PBEsol run on RbAsS2 (Cc, no. 9) (remark: without LO-TO splitting) finished: top zone-centre optical mode = 427 cm^-1
PBEsol run on Sr-Pt-Ni compound Sr2PtNi3 (R-3m, no. 166), lattice fixed to that of Sr2PtPd3 (remark: without LO-TO splitting) finished: top zone-centre optical mode = 146 cm^-1
r2SCAN run on Ba4N2HBr (R-3m, no. 166) (remark: without LO-TO splitting) finished: top zone-centre optical mode = 727 cm^-1
HSE06 run on Sc-Pt-Zn compound ScPt2Zn3 (P6/mmm, no. 191), -0.5% biaxial strain parallel to (0001) (remark: without LO-TO splitting) finished: top zone-centre optical mode = 295 cm^-1
PBEsol run on Ir-Pt-Fe compound IrPt2Fe (Pmmm, no. 47) (remark: not the ground state; without LO-TO splitting) finished: top zone-centre optical mode = 217 cm^-1
HSEsol run on Ta-Au-Cu-Zn compound TaAuCuZn (F-43m, no. 216) (remark: without LO-TO splitting) finished: top zone-centre optical mode = 166 cm^-1
PBEsol run on ordered GaAs0.4Sb0.6 (I-4m2, no. 119) (remark: without LO-TO splitting) finished: top zone-centre optical mode = 247 cm^-1
MACE-MPA-0 (machine-learned potential) run on calcium silver arsenide (CaAg2As2) (P-3m1, no. 164) (remark: doubtful: it relaxed to a cell whose proportions differ from the given one's by over 8%; without LO-TO splitting) finished: top zone-centre optical mode = 157 cm^-1
PET-MAD-S 1.6 (machine-learned potential) run on ordered In0.6Al0.4P0.6As0.4 (Imm2, no. 44), +2% biaxial strain parallel to (001) (remark: without LO-TO splitting) finished: top zone-centre optical mode = 410 cm^-1
r2SCAN run on ordered InP0.25As0.5Sb0.25 (I-4, no. 82) (remark: without LO-TO splitting) finished: top zone-centre optical mode = 295 cm^-1
PBEsol run on Ir-Co-Al compound Ir2CoAl4 (R-3m, no. 166) (remark: without LO-TO splitting) finished: top zone-centre optical mode = 368 cm^-1
r2SCAN run on In4SbBi3 (P-43m, no. 215) (remark: without LO-TO splitting) finished: top zone-centre optical mode = 159 cm^-1
r2SCAN run on calcium cadmium zinc telluride (CaCd2Zn2Te5) (R3m, no. 160), +1.5% uniaxial strain parallel to [0001] (remark: without LO-TO splitting) finished: top zone-centre optical mode = 229 cm^-1
PBEsol run on GaAl2BP4 (R3m, no. 160) (remark: without LO-TO splitting) finished: top zone-centre optical mode = 718 cm^-1
HSE06 run on La-Zr-Ir compound LaZr2Ir2 (I4/mmm, no. 139), pressure: 2 GPa (remark: without LO-TO splitting) finished: top zone-centre optical mode = 233 cm^-1
PBEsol run on ordered Sn0.375Si0.125Ge0.5 (Amm2, no. 38), +1% (100) biaxial strain, out-of-plane dimension fixed (remark: without LO-TO splitting) finished: top zone-centre optical mode = 325 cm^-1
GAM run on LaAl (Pm-3m), on the lattice of YAl (remark: without LO-TO splitting) finished: top zone-centre optical mode = 307 cm^-1
PBEsol run on titanium zirconium nitride (Ti4ZrN4) (I4/m, no. 87), lattice fixed to that of Hf4ZrN4 (remark: without LO-TO splitting) finished: top zone-centre optical mode = 478 cm^-1
r2SCAN run on LaCoAl5 (P4/mmm), at 1.5 GPa (remark: without LO-TO splitting) finished: top zone-centre optical mode = 390 cm^-1
r2SCAN run on TeO2 (C2, no. 5), +1.5% biaxial strain parallel to (100) (remark: without LO-TO splitting) finished: top zone-centre optical mode = 775 cm^-1 [expt.: unstrained TeO2 (P43212): highest zone-centre phonon 786 cm⁻¹ (single crystal, 85 K, Raman scattering)]
r2SCAN run on Al2S2Se (Cc, no. 9), lattice fixed to that of Ga2S2Se (remark: without LO-TO splitting) finished: top zone-centre optical mode = 504 cm^-1
PBEsol run on titanium vanadium oxide (TiV2O4) (Imma, no. 74) (remark: without LO-TO splitting) finished: top zone-centre optical mode = 624 cm^-1
PET-MAD-S 1.6+D3(BJ) (machine-learned potential) run on ordered Sr0.75Ca0.25Se2 (P2, no. 3), +1.6% uniaxial strain parallel to [001] (remark: without LO-TO splitting) finished: top zone-centre optical mode = 256 cm^-1
HSE06 run on SnPbGe4S2Te4 (Cm), +1.5% biaxial strain in the (001) plane (remark: without LO-TO splitting) finished: top zone-centre optical mode = 221 cm^-1
PET-OMAD-S (machine-learned potential) run on Al2AsSb (P-4m2) (remark: without LO-TO splitting) finished: top zone-centre optical mode = 349 cm^-1
GFN1-xTB (tight binding) run on ordered AlP0.4As0.6 (Imm2, no. 44) (remark: without LO-TO splitting) finished: top zone-centre optical mode = 421 cm^-1
GFN1-xTB (tight binding) run on Ga4NP2As (I-42m, no. 121), +3.6% [110]/[001] shear strain (remark: without LO-TO splitting) finished: top zone-centre optical mode = 368 cm^-1
PBEsol run on Mg-Y-Sc compound Mg2Y3Sc (P4/mmm, no. 123), [100] axis strained by +3%, remaining dimensions unchanged (remark: without LO-TO splitting) finished: top zone-centre optical mode = 216 cm^-1
PET-OMat-S (machine-learned potential) run on Sc3C2 (R-3c) (remark: without LO-TO splitting) finished: top zone-centre optical mode = 532 cm^-1
optB88-vdW run on CsLi2SbBr6 (R-3, no. 148) (remark: without LO-TO splitting) finished: top zone-centre optical mode = 298 cm^-1
rev-vdW-DF2 run on SiBr4 (I-42m, no. 121) (remark: without LO-TO splitting) finished: top zone-centre optical mode = 452 cm^-1
r2SCAN run on Mn-Rh-Pt-Al compound MnRhPtAl (F-43m, no. 216) (remark: without LO-TO splitting) finished: top zone-centre optical mode = 282 cm^-1